crystal & space group & case & functional & remark & result & experimental value \\
\hline
monoclinic YScCu$_2$Te$_4$ & P2/m & - & r2SCAN & - & calculated largest gap near E$_F$ 0.401 eV; calculated gap between the highest occupied and lowest unoccupied levels 0.401 eV & - \\
tetragonal TaMnRh$_6$ & P4/mmm & hafnium-for-tantalum substitution ($\mathrm{Hf_{Ta}}$), site fraction 1/4 & r2SCAN+rVV10 & - & electronic density of states near the Fermi level (within about 0.4 eV) 0.905 states/eV per atom; spin polarization ratio near the Fermi energy 14.36 %; net magnetic moment of the simulation cell (spin only) 14.27 μ_B; largest local spin magnetic moment μ$_{spin}$ 3.886 μ_B & - \\
tetragonal RhAuCu$_2$(110) surface & P4/mmm & 5.8 Å thick film & LDA & - & electronic density of states near the Fermi level (within about 0.2 eV) 1.206 states/eV per atom & - \\
Heusler MnFe$_2$Al & - & - & vdW-DF-cx & not the ground state & magnetization M 0.51 μ_B/atom & saturation moment per atom = 0.3425 μB (2 K, spontaneous magnetization) \\